[DFT (PBEsol)] YCrGa5 (P4/mmm), treated as non-magnetic: atomic volume = 17.4 A^3/atom
[DFT (r2SCAN)] RuTa3 (P21/m): atomic volume = 16.9 A^3/atom
[MACE-MPA-0 (machine-learned potential)] Mn2GeSe4 (I-42m): atomic volume = 26.3 A^3/atom; vs experiment: Mn2GeSe4 (Pnma): volume = 23.35 Å³/atom (diffraction)
[AM05] double perovskite Ba2YNbO6: atomic volume = 15.1 A^3/atom; vs experiment: volume = 14.99 Å³/atom (diffraction)
[DFT (PBEsol)] Ti4VC2N3 (R3m): atomic volume = 9.4 A^3/atom
[rVV10] Si7C5Ge2 (R3m), at 1 GPa: atomic volume = 13.8 A^3/atom
[SevenNet-0 (machine-learned potential)] FeCoAs (P-62m): atomic volume = 12.5 A^3/atom
[rigid-ion Morse (force field)] NiAs-type BaO: atomic volume = 20.9 A^3/atom
[DFT (r2SCAN)] FeZnPb2O6 (R3), -1.5% axial strain in the [0001] direction: atomic volume = 12.5 A^3/atom
[DFT (PBEsol)] MgYPd4SnPb (C2/m), under 20 GPa: atomic volume = 16.0 A^3/atom
[CHGNet 0.3.0 (machine-learned potential)] RbKC2O2 (Cmcm): atomic volume = 17.8 A^3/atom
[PET-MAD-S 1.6 (machine-learned potential)] HfCuGa2 (Cmcm), under 2 GPa: atomic volume = 15.4 A^3/atom